Computed values

| compound | symmetry | case | theory | remark | result | measured |
|---|---|---|---|---|---|---|
| MgCd2SSe2(1 0 0) | Cmc21 | slab thickness = 18.9 Å | DFT (r2SCAN) | - | ionization potential 6.46 eV | - |
| Nb5Si3 | Fmmm | Mn at the Si position (Mn_{Si}) (site 2 of 3), 1 in every 12 substituted | HISS | - | density of states within about 0.4 eV of the Fermi level 0.263 states/eV per atom; spin polarisation near the Fermi level -6.33 %; net spin moment of the cell 4.436 μB; largest spin moment on one atom 3.988 μB | - |
| MoIrAl | - | (001) surface slab, ~11 Å slab cut parallel to the {10-10} planes of the hexagonal parent structure | rev-vdW-DF2 | - | density of states within about 0.2 eV of the Fermi level 0.549 states/eV per atom | - |
| MnGaGe | P4/nmm | Rh at the Mn position (Rh_{Mn}), 1 in every 8 substituted | SOGGA | doubtful: it includes the strain energy of another functional's geometry | substitution energy -0.60 eV | - |
| Nb2VIr5 | Amm2 | - | DFT-PBEsol | - | magnetic moment 0.08 μB/atom | - |
| Sc2Pt4AlSi(0 1 0) | Amm2 | slab thickness = 8.8 Å | mBEEF | - | density of states within about 0.2 eV of the Fermi level 0.410 states/eV per atom | - |
| BaZnAlSi2 | I-4m2 | neutral vacancy on the Al sublattice (V_{Al}), cell size N_atoms = 25 | DFT (r2SCAN) | - | mean outward shift of the defect site's first shell of neighbours 0.133 Å; largest shift of a host atom 0.213 Å | - |
| MgHgZnTe3(0 1 0) | Cm | slab thickness = 4.5 Å | hybrid DFT (HSE06) | - | calculated smallest direct gap 2.824 eV | - |
| W3Mo | Fm-3m | Re at the W position (Re_{W}) (next to 8 W), 1 in every 24 substituted | DFT (r2SCAN) | doubtful | density of states within about 0.4 eV of the Fermi level 0.539 states/eV per atom | - |
| Au4In2Sb(11-20) | R-3m | slab thickness = 7.2 Å | HSE12 | - | work function 4.37 eV | - |
| Ti4IrAu | P4/mmm | (101) surface, 11.6 Å film | vdW-DF-C09 | - | density of states within about 0.2 eV of the Fermi level 0.748 states/eV per atom | - |
| Ba3Pd2Ge4(1 1 0) | C2/m | slab thickness = 7.9 Å | DFT (r2SCAN) | - | surface energy 0.75 J/m2 | - |
| Pt2Al3(11-20) | P-3m1 | slab thickness = 4.2 Å | DFT-PBEsol | doubtful | density of states within about 0.2 eV of the Fermi level 0.458 states/eV per atom | - |
| SrAu3 | R-3m | - | PET-OMat-S (machine-learned potential) | without LO-TO splitting | highest zone-center phonon 128 cm-1 | - |
| Cr2Rh2C | R-3m | - | DFT-PBEsol | - | density of states within about 0.2 eV of the Fermi level 0.870 states/eV per atom | - |
| BaCu4Se3 | Cmcm | Bi at the Se position (Bi_{Se}) (6-fold site), 1 in every 12 substituted | PET-OMAD-S (machine-learned potential) | - | substitution energy 1.55 eV | - |
| Pd4Ni4Pt | I4/mmm | - | DFT-PBEsol | - | magnetic moment 0.51 μB/atom | - |
| FePdNi4(1 0 0) | C2/m | slab thickness = 3.8 Å | DFT-PBEsol | - | magnetic moment 1.05 μB/atom | - |
| In6AlP3As4 | Cm | - | DFT-PBEsol | - | density of states within about 0.4 eV of the Fermi level 0.445 states/eV per atom | - |
| Mg8MnNi15 | R-3m | - | MS1 | doubtful | spin polarisation near the Fermi level -0.49 % | - |
| CuCd2InSe4 | Cm | (010) surface, 6.3 Å film | HISS | - | calculated band gap 1.80 eV | bulk CuCd2InSe4 (alloy, F-43m): band gap = 1.05 eV |
| MgCdSSe | P3m1 | Sb at the S position (Sb_{S}) (next to 3 Cd and 1 Mg), 1 in every 8 substituted | PET-OMat-S (machine-learned potential) | - | substitution energy 2.59 eV | - |
| BaSr2Pd2(1 0 0) | Cmc21 | slab thickness = 8.9 Å | SevenNet-0 (machine-learned potential) | - | surface energy 0.35 J/m2 | - |
| Ba3SrO4 | Cmmm | S at the O position (S_{O}) (next to 4 Ba and 2 Sr), S doping level: 25% | PBEsol+D3 | - | calculated widest gap near the Fermi level 2.272 eV; calculated gap between filled and empty levels 2.272 eV | - |
| CaNi2Zn3 | P6/mmm | Cu at the Ni position (Cu_{Ni}), 1 in every 12 substituted | MACE-MPA-0 (machine-learned potential) | - | substitution energy 0.31 eV | - |
| K2CuBr3 | Pnma | neutral interstitial K (K_{i}), cell size N_atoms = 48 | r²SCAN+D3(BJ) | - | calculated widest gap near the Fermi level 2.258 eV; calculated gap between filled and empty levels 0.000 eV | - |
| Rb2Pt3S4 | Fmmm | neutral H interstitial defect (H_{i}), cell size N_atoms = 36 | GW (G0W0@r²SCAN) | doubtful | calculated widest gap near the Fermi level 1.119 eV | - |
| CaF2 | Fm-3m | Cu substituting for Ca, 1 in 8 | DFT (r2SCAN) | - | substitution energy 8.20 eV | - |
| LiPoO2Br(0 0 1) | P21/m | slab thickness = 21.5 Å | SG4 | - | ionization potential 5.67 eV | - |
| Pt7AlGe2(1 0 0) | I4/mmm | slab thickness = 7.9 Å | DFT (LDA) | doubtful: it includes the strain energy of another functional's geometry | surface energy 1.96 J/m2 | - |
| CaMgPt2Al | I-4m2 | - | PET-OMat-S (machine-learned potential) | - | bulk modulus 87 GPa | - |
| Y2IrGe(0 1 0) | P21/m | slab thickness = 8.2 Å | DFT (LDA) | - | work function 3.81 eV | - |